Formula	Space group	System	Functional	Remark	Theoretical smallest direct gap [eV]	experiment
NaI	Fm-3m	-	hybrid DFT (HSE06)	-	4.767	band gap = 5.8 eV
Si(111) slab	-	H-capped slab of thickness 15.8 Å	HSEsol	-	2.321	bulk Si (Fd-3m): smallest direct gap = 3.4 eV (300 K)
chalcopyrite CuGaSe2(110) slab	-	t_film = 3.9 Å	hybrid DFT (HSE06)	-	2.849	bulk CuGaSe2 (chalcopyrite, I-42d): band gap = 1.7 eV
GaAl5P2As4(010) slab	No. 8	t_film = 18.0 Å	HSE06@PBE	-	2.183	-
NaBiSe2(11-20) slab	No. 160	t_film = 9.8 Å	HSE06@PBE	-	2.085	-
SnBiSbTe4	No. 160	-	DFT-LDA	doubtful: the gap is so narrow that the bands may be crossed or inverted	0.113	-
Al3As2Sb	Imm2	(100) surface, 6.2 Å film	DFT (PBEsol)	doubtful: the gap is so narrow that the bands may be crossed or inverted	0.361	-
monoclinic HfO2	No. 14	-	HSE06@PBE	-	5.970	smallest direct gap = 5.61 eV (monoclinic, powder, 300 K, diffuse reflectance)
CsCl	-	(001)-oriented slab, ~14 Å thick	DFT (PBEsol)	-	4.742	-
Ba2OS(11-20) slab	No. 166	t_film = 4.1 Å	HSEsol	-	3.142	-
Al2O3(11-20) slab	No. 160	t_film = 10.6 Å	DFT (PBE)	-	3.413	bulk Al2O3 (R-3c): band gap = 8.8 eV
Tl2O	R-3m	sheet, 3 layers	HSE03	-	1.126	-
TiSiC2(10-10) slab	No. 186	t_film = 13.8 Å	DFT-LDA	-	0.297	-
FeAs2	No. 58	-	PBE0	-	2.427	-
Al5PAs4(100) slab	No. 119	t_film = 4.0 Å	DFT-LDA	-	2.071	-
orthorhombic ZnGeN2(100) slab	-	t_film = 5.4 Å	HSE06@PBE	-	2.869	bulk ZnGeN2 (Pna21): band gap = 3.2 eV (powder, diffuse reflectance at room temperature)
Na3YCl6	No. 148	-	DFT (PBEsol)	-	5.380	-
Ge2N2O	Cmc21	(010) surface, 5.8 Å film	HSE06@PBE	-	2.599	-
MgZnO2	No. 166	-	DFT (PBE)	-	2.291	MgZnO2 (alloy, P63mc): band gap = 4.5 eV (film)
Ga5PAs2Sb2(11-20) slab	No. 160	t_film = 8.2 Å	HSE03	-	1.709	-
CdZnS2	-	(11-20) film, about 8 Å thick (on the ordered crystal's own axes), with O for the outermost S	HSE06@PBE	-	2.963	-
rocksalt NaF	-	-	DFT (r2SCAN)	-	7.410	band gap = 11.5 eV (approximate value)
InGaPAs	P3m1	-	HSEsol	-	1.093	-
TiSnS4(110) slab	No. 74	t_film = 10.2 Å	hybrid DFT (HSE06)	-	1.660	-
CaHfO2Te	I4mm	(100) surface, 7.6 Å film	HSEsol	-	1.898	-
SrF2	-	(110)-oriented slab, ~8 Å thick	DFT (PBE)	-	5.576	-
AlN	-	-	DFT (PBEsol)	-	3.895	band gap = 6.02 eV
InN(11-20) slab	-	t_film = 5.3 Å	DFT (PBEsol)	-	0.409	bulk InN (wurtzite, P63mc): band gap = 0.7 eV (298 K, approximate)
Ga2Te2ClI	P2/m	-	PBE+D3(BJ)	-	1.515	-
trirutile MgSb2O6	-	-	DFT (PBE)	-	1.002	optical gap = 4.3 eV (powder, optical)
A-La2O3(0001) slab	-	t_film = 18.1 Å	DFT (PBEsol)	-	3.944	La2O3 (C-form, Ia-3): optical gap = 5.6 eV (film, onset of strong absorption, UV absorption edge)
GeBi2Te4	No. 166	two-dimensional structure, 1L nanosheet	rVV10	-	1.137	bulk GeBi2Te4 (R-3m): band gap = 0.2 eV (0 K)